formula; symmetry; method; cell volume per atom [Å^3/atom]; measured
CsInAl2I8; R-3; r²SCAN+rVV10; 43.4; -
Gd₂O₁₅W₄; P2₁/c, monoclinic; r2SCAN; 16.3; -
AsGeS; Pnna, orthorhombic; r²SCAN+rVV10; 24.2; -
Ba₄Mn₃NdO₁₂; R3̄m, rhombohedral; r²SCAN+U; 14.4; -
CrO₇P₂Zn; P1̄, triclinic; r²SCAN+U; 11.1; -
LiLuSiO4; Pnma; r2SCAN; 11.6; -
CsNaO₃Sn; Cmcm, orthorhombic; r2SCAN; 17.2; -
As₂CrO₈Sr; C2/m, monoclinic; r²SCAN+U; 13.3; -
Cu2CdGeSe2S2; Fmm2; r2SCAN; 21.4; -
GaGeO₃; P3̄1m, trigonal; r2SCAN; 12.4; -
PrOI; P4/nmm; r²SCAN+rVV10; 25.9; volume 25.49 Å³/atom (diffraction)
Sm2O2Te; I4/mmm; r2SCAN; 20.4; volume 20.23 Å³/atom (diffraction)
SiAsS3; C2/m; r²SCAN+rVV10; 22.3; -
BaCuO₂; Cmcm, orthorhombic; r2SCAN; 16.2; -
PdB2S4O16; P-1; r²SCAN+rVV10; 12.2; -
AlCr₄S₈Zn; F4̄3m, cubic; r2SCAN; 17.9; -